1. BeAl$_{6}$O$_{10}$ (beryllium hexaaluminate) (space group P2$_{1}$/c): BEEF-vdW theoretical band gap 5.40 eV
2. Sc-Al compound Sc$_{2}$Al (space group P6$_{3}$/mmc): DFT-LDA spin moment of Sc 0.00 μB
3. LiN$_{3}$ (lithium azide) (space group C2/m): DFT (PBE) (remark: from a calculation that gave no moduli) elastic constant C11 54.2 GPa, elastic constant C12 19.7 GPa, elastic constant C13 10.5 GPa, elastic constant C33 139 GPa, elastic constant C44 1.1 GPa, elastic constant C66 13.3 GPa
4. NaClO$_{3}$ (sodium chlorate) (space group P2$_{1}$3): DFT (PBE) lattice constant a 6.707 Å [observed: a = 6.58 Å (G0_1 (NaClO3 type), diffraction)]
5. La3CuGeSe7 (space group P63): HSE06+D3 lattice constant a 10.567 Å, lattice constant c 6.041 Å [observed: a = 10.62 Å (hexagonal)]
6. La$_{3}$CuO$_{2}$S$_{3}$ (space group Pnma): vdW-DF-cx formation energy -2.54 eV/atom
7. Ta$_{4}$AlC$_{3}$ MAX phase: RPBE elastic constant C33 363 GPa, elastic constant C44 166 GPa, elastic constant C66 141 GPa
8. LaCuOS (lanthanum copper oxysulfide) (space group P4/nmm): r²SCAN0 formation energy -2.41 eV/atom
9. Gd-Pd compound GdPd$_{3}$ (space group Pm$\bar{3}$m): BEEF-vdW volume 18.4 Å³/atom [observed: volume 16.98 Å³/atom (diffraction)]
10. MoBr3 (space group Pmmn): optB88-vdW formation energy -0.59 eV/atom [observed: MoBr3 (phase not stated): formation enthalpy -284 kJ/mol (298 K)]
11. witherite (barium carbonate): SCAN volume 15.1 Å³/atom [observed: volume 15.19 Å³/atom (diffraction)]
12. CsCl-type ScAu: AM05 lattice constant a 3.356 Å [observed: a = 3.37 Å (CsCl type, 298 K)]
13. beta-gallium(III) selenide (space group Cc): SCAN volume 25.1 Å³/atom [observed: volume 24.56 Å³/atom (diffraction)]
14. cubic magnesium stannide: DFT (r2SCAN) cohesive energy 2.49 eV per atom
15. CdCl2 (space group R-3m): BLYP (remark: it relaxed far from the starting structure; the highest of several in any direction) LO phonon at Γ 211 cm⁻¹
16. monoclinic tungsten dioxide: DFT-LDA magnetic moment 0.00 μB/atom